DFT results

| compound | space group | system | functional | remark | result | expt. |
|---|---|---|---|---|---|---|
| RbAgF3 | No. 221 | started as I4/mcm | WC | - | calculated band gap 0.00 eV | - |
| HfSiCSn | No. 156 | - | GGA-PBEsol | - | volume 17.7 Å³/atom | - |
| LaLuSi2O7 | No. 5 | - | GGA-PBEsol | - | lattice constant a 7.042 Å; lattice constant b 9.032 Å; lattice constant c 4.734 Å; density 5.412 g/cm³; mean distance to the nearest neighbour 1.758 Å; β of the conventional cell 100.8 ° | - |
| SnBrI | P3m1 | - | DFT-LDA | - | shear modulus (Hill average) 8.70 GPa; Young's modulus (Hill average) 22.62 GPa; elastic constant C11 35.53 GPa; elastic constant C12 12.46 GPa; elastic constant C13 12.91 GPa | - |
| HgIn2As2Br2 | No. 5 | +1.12% shear strain between [001] and [010] | HSE06@PBE | - | calculated band gap 1.79 eV | - |
| ordered Sc0.5In0.5N | No. 166 | - | GGA-PBE | - | lowest optical phonon at the zone centre (negative if imaginary) 123.7 cm⁻¹; mean electronic relative permittivity 9.253; long-wavelength refractive index (mean over directions) 3.042 | - |
| Al7GaN4P4 | No. 6 | at 6 GPa | HSEsol | - | calculated smallest direct gap 0.385 eV | - |
| TaAs | No. 109 | - | SevenNet-0 (machine-learned potential) | - | shear modulus (Hill average) 48.66 GPa; Young's modulus (Hill average) 132.7 GPa; elastic constant C11 246.7 GPa; elastic constant C12 181.4 GPa; elastic constant C13 122.5 GPa; elastic constant C33 170.9 GPa | - |
| LaGe | No. 63 | - | GGA-PBEsol | - | density of states within about 0.4 eV of the Fermi level 0.844 states/eV per atom | - |
| ordered Cd0.5Hg0.5Te | No. 8 | - | GGA-PBEsol | - | volume 34.3 Å³/atom | - |
| SbGa3N2AsP | Cm | - | MACE-MPA-0 (machine-learned potential) | - | lowest optical phonon at the zone centre (negative if imaginary) 47.21 cm⁻¹ | - |
| HfNbCN | No. 123 | - | SCAN | - | density of states within about 0.2 eV of the Fermi level 0.344 states/eV per atom; mean Fermi velocity 8.197 10⁵ m/s | - |
| NiPt | No. 221 | - | DFT-LDA | - | density of states within about 0.2 eV of the Fermi level 1.650 states/eV per atom; mean Fermi velocity 3.221 10⁵ m/s; energy relative to the CuPt type structure 17.35 meV/atom | - |
| ordered InSe0.5S0.5 | No. 187 | -1.6% biaxial strain in the (0001) plane | HSE06@PBE | - | calculated band gap 1.50 eV | - |
| Li4SiGeO6 | No. 8 | - | vdW-DF2 | - | volume 11.0 Å³/atom | - |
| CsCl-type TiRu | - | +2% uniaxial strain along [001] | SevenNet-l3i5 (machine-learned potential) | without LO-TO splitting | highest zone-center phonon frequency 150 cm-1 | - |
| LaHg2 | No. 191 | -3% biaxial strain in the (0001) plane | AM05 | - | density of states within about 0.2 eV of the Fermi level 0.871 states/eV per atom; mean Fermi velocity 4.247 10⁵ m/s; mean in-plane stress, positive in tension -6.739 GPa | - |
| HfWTi2Si4 | No. 6 | -0.8% uniaxial strain along [100] | GGA-PBEsol | - | density of states within about 0.2 eV of the Fermi level 0.576 states/eV per atom; energy relative to the unstrained cell 0.992 meV/atom; uniaxial stress, positive in tension -2.304 GPa | - |
| NaCrO2 | No. 12 | - | RPBE | - | largest spin moment on one atom 2.728 μB | - |
| sudburyite (PdSb) | - | on the lattice of TiSb | GGA-PBE | - | calculated band gap 0.00 eV | unstrained PdSb (B8_1, P63/mmc): band gap 0 eV (a metal, no gap) |
| MgGd2IrO6 | No. 14 | - | PBE+U | - | volume 12.0 Å³/atom | - |
| GeSi2 | No. 44 | at 2 GPa | GGA-PBEsol | - | calculated band gap 0.41 eV | - |
| Co2Ni2GeSi3 | No. 6 | - | SevenNet-l3i5 (machine-learned potential) | doubtful: it relaxed to a cell whose proportions differ from the given one's by over 8% | formation energy -0.47 eV/atom | - |
| TiNi3GeSi3 | No. 6 | - | GGA-PBE | - | density of states within about 0.2 eV of the Fermi level 0.627 states/eV per atom | - |
| GeSi3C3Sn | No. 160 | - | PET-OMAD-S (machine-learned potential) | - | lowest optical phonon at the zone centre (negative if imaginary) 87.89 cm⁻¹ | - |
| MnS2 | Fd-3m | - | GGA-PBEsol | - | volume 17.2 Å³/atom | MnS2 (Pa-3): volume 18.76 Å³/atom (diffraction) |
| ordered Si0.5Ge0.5 | No. 44 | - | GFN1-xTB (tight binding) | - | calculated band gap 0.00 eV | Si0.5Ge0.5 (alloy, amorphous): optical gap 1.45 eV (film, hydrogenated a-Si,Ge:H, about 50 at.% Ge, glow discharge, Tauc plot) |
| CoCl2 | - | 2D slab, +2% uniaxial strain in its plane, at right angles to a shortest lattice vector, other dimensions held | PBE+U | - | net magnetic moment 1.00 μB/atom | - |
| SnBi2Te4 | - | 2D slab | HSE06@PBE | - | electron affinity 4.08 eV | - |
| LaBiAl2O6 | No. 132 | - | DFT-LDA | - | mean electron effective mass 0.42 m_e | - |
| PbSrSn2O6 | Fm-3m | - | MACE-MPA-0 (machine-learned potential) | - | longitudinal speed of sound in a polycrystal 5.637 km/s; transverse speed of sound in a polycrystal 3.242 km/s; elastic Debye temperature 445.8 K | - |
| SiC | No. 156 | - | WC | - | energy relative to the P63mc structure 1.09 meV/atom | - |